Computed values

Au
functional: RPBE
elastic modulus C44: 23.32 GPa
νH: 0.434
polycrystalline P-wave velocity: 2.854 km s⁻¹
transverse sound velocity vt of the polycrystalline aggregate: 0.972 km s⁻¹
Debye characteristic temperature from elastic data: 124.4 K
expt.: C44 42 GPa (fcc, 298 K), Poisson's ratio 0.42 (hard drawn), longitudinal speed of sound 3.37 km/s, transverse speed of sound 1.2 km/s (polycrystal, 295 K), Debye temperature 165 K (fcc, 0 K, calorimetric)

Zr2Fe (No. 140), +1.5% uniaxial strain parallel to [100]
functional: DFT (LDA)
lowest Γ-point phonon frequency excluding acoustic modes (imaginary reported as negative): 71.34 cm-1

L12 Ag3Au (Pm-3m)
functional: DFT-PBEsol
bulk modulus B: 133 GPa

Pb2Sn3C5 (No. 5)
functional: MACE-MPA-0 (machine-learned potential)
lowest Γ-point phonon frequency excluding acoustic modes (imaginary reported as negative): 69.90 cm-1